| crystal | space group | system | experiment | functional | remark | result |
|---|---|---|---|---|---|---|
| Ba3Fe2O6 | I4/mmm | - | - | LDA | - | spin polarization near E_F -44.62 %; maximum spin magnetic moment on a single atom 3.238 μB |
| ordered Mg0.5Zn0.5O | P-4m2 | +0.5% (001) biaxial strain | Mg0.5Zn0.5O (alloy, P63mc): band gap = 4.5 eV (film) | PBE | - | theoretical direct gap E_g,dir 1.905 eV |
| ordered SrBiO2Br0.5Cl0.5 | Amm2 | -0.75% (001) biaxial strain | - | PBE | - | distance from strontium to the furthest atom in its first coordination sphere 2.498 angstrom; out-of-plane strain normal to (001) 0.583 % |
| Lu2AsPO8 | I-4m2 | -1.6% (100) biaxial strain | - | PBEsol | - | mean in-plane stress (negative in compression) -6.812 GPa |
| ScGe2SbTe5 | P3m1 | +1% (0001) biaxial strain | - | rev-vdW-DF2 | - | hole conductivity effective mass (directional harmonic mean) 0.128 m0; strain energy 1.380 meV/atom; mean in-plane stress (negative in compression) 0.788 GPa |
| rock-salt hafnium carbide | - | - | bulk modulus = 241 GPa (298 K) | PBEsol | - | B_0 255 GPa |
| TiAu2 | I4/mmm | +1.6% (001) biaxial strain | - | PBEsol | without LO-TO splitting | maximum zone-center phonon frequency (no LO-TO splitting) 229 cm⁻¹ |
| Pb2SnTiO6 | P4/mmm | - | - | LDA | doubtful | electron effective mass m* 0.68 m0 |